First-principles data

We ran DFT-r2SCAN on tetragonal ordered Mg0.5Zn0.5MnIr2 (P4/mmm) and found that its atomic volume is 13.8 Å³/atom. When hexagonal SrZn2 (P6_3/mmc) is calculated with DFT-r2SCAN, the atomic volume is 22.2 Å³/atom. Experimentally, SrZn2 (Imma) has a volume of 24.28 Å³/atom (diffraction). We ran r2SCAN+U on monoclinic Hg2FeWO6 (C2/m) and found that its atomic volume is 24.1 Å³/atom. We ran DFT-r2SCAN on monoclinic LaCuSe2 (P2_1/c) and found that its atomic volume is 23.4 Å³/atom. Measurements on it find a volume of 23.06 Å³/atom (diffraction).